First-principles data

SevenNet-0 (machine-learned potential) run on intermetallic PtFe in P-6m2 finished: formation energy = -0.10 eV/atom [measured: PtFe (P4/mmm): formation enthalpy -46 kJ/mol, or -0.2384 eV/atom (high-temperature direct synthesis calorimetry)]
HSE06@PBE run on lithium iodide in Fm-3m finished: calculated lowest direct band-gap energy E_dir = 5.239 eV [measured: band gap 6.0 eV]
DFT-PBE run on InGaSb2 (indium gallium antimonide) in P3m1 (remark: doubtful) finished: isotropic shear modulus μ (Hill approximation) = 22.53 GPa, polycrystalline Young's modulus (Hill) = 56.80 GPa, elastic modulus C11 = 71.22 GPa, elastic modulus C12 = 25.99 GPa, elastic modulus C13 = 18.75 GPa, elastic modulus C33 = 86.76 GPa
DFT-PBEsol run on intermetallic CoNiCu2 in Imm2, +1.5% [001] uniaxial strain finished: magnetization M = 0.49 μB/atom
PET-MAD-S 1.6+D3(BJ) (machine-learned potential) run on InGaS2 in P63mc finished: volume per atom = 23.8 Å³/atom
PBE+D3(BJ) run on TaMoS2Se2 in P-6m2, uniaxial strain ∥ [1-100]: +3%, transverse dimensions constant finished: DOS within ~0.2 eV of E_F = 0.450 states/eV per atom, strain energy = 9.658 meV per atom, uniaxial stress (+ tensile, − compressive) = 5.303 GPa
r2SCAN+D3(BJ) run on SnMoS4 (tin molybdenum sulfide) in Cm finished: volume per atom = 20.4 Å³/atom
PET-OMat-S (machine-learned potential) run on hcp copper, ε_biax = +2.4% in the (11-20) plane, all other strains zero (remark: without LO-TO splitting) finished: ω_max(Γ) = 213 cm-1
HSE06+D3(BJ) run on indium(III) iodide, free-standing 2D crystal finished: IP = 7.13 eV
DFT-PBE run on ZrTa2Si2Ge in Cmmm, at 15 gigapascals finished: DOS within ~0.2 eV of E_F = 0.448 states/eV per atom
DFT-HSE06 run on magnesia, free-standing 2D crystal finished: E_vac − E_CBM = 1.71 eV
PBE+U run on KYVO4 (potassium yttrium vanadium oxide) in Pbcm finished: magnetization M = 0.00 μB/atom
DFT-PBE run on HfSnO4 (hafnium tin oxide) in P-4m2 finished: harmonic mean of the directional hole effective masses = 1.855 m_0
MACE-MPA-0 (machine-learned potential) run on intermetallic La2Au4AgSn in R-3m finished: elastic modulus C44 = 8.65 GPa
DFT (LDA) run on W2Te3S, free-standing 2D crystal (remark: doubtful) finished: IP = 5.45 eV
HSEsol run on rokühnite (H4FeO2Cl2) finished: highest spin magnetic moment among all atomic sites = 3.684 Bohr magnetons